- ZrGa3 (P6_3/mmc, No. 194): r²SCAN volume 17 Å³ per atom [expt.: ZrGa3 (I4/mmm): volume = 17.21 Å³/atom (diffraction)]
- NbWNi2B2 (P21/m): PBE formation energy -0.5 eV per atom
- rhombohedral YOF (R-3m): evGW0 from PBE least direct gap by evGW0 7.73 eV [expt.: band gap = 7.2 eV (powder)]
- TlBe2(BO3)F2 (R32, No. 155): r2SCAN+rVV10 shear modulus 39 GPa, Young's modulus 97 GPa
- Rh5Ga3 (Pbam): PBE formation energy -0.5 eV per atom
- Sr2FeRuO6 (P4/mbm, No. 127): r²SCAN formation energy -2.2 eV per atom
- MgNiRuGe (F-43m, No. 216): r²SCAN formation energy -0.2 eV per atom
- SrTi(BO3)2 (R-3, No. 148): r²SCAN density 3.73 g/cm³, energy above competing phases 8 meV/atom, cohesive energy 6.64 eV/atom
- CsI (caesium iodide) (P6_3/mmc, No. 194), spin-paired calculation: PBE calculated least direct gap 3.72 eV [expt.: CsI (CsCl type, Pm-3m): band gap = 6.1 eV]
- NaTiVF6 (P1, No. 1): r2SCAN+U formation energy -3.3 eV per atom
- ScVN2 (R-3m, No. 166): r²SCAN formation energy -1.7 eV per atom
- MoSi2-type Ti2Pd (I4/mmm, No. 139): r²SCAN density 7.03 g/cm³, energy above competing phases -42 meV/atom, cohesive energy 4.94 eV/atom, states at Fermi level 0.58 per eV per atom
- AgBiS2 (R-3m): HSE06 formation energy -0.3 eV per atom [expt.: AgBiS2 (phase not stated): formation enthalpy = -118.6 kJ/mol (298 K, EMF)]
- BaRu2O6 (P-31m, No. 162): r²SCAN density 5.34 g/cm³, cohesive energy 5.13 eV/atom
- Mn6Fe3Se10 (P2, No. 3): r²SCAN calculated band gap 0.4 eV
- Li3LaCrN3 (R-3, No. 148): r²SCAN density 4.70 g/cm³, energy above competing phases 35 meV/atom, cohesive energy 4.20 eV/atom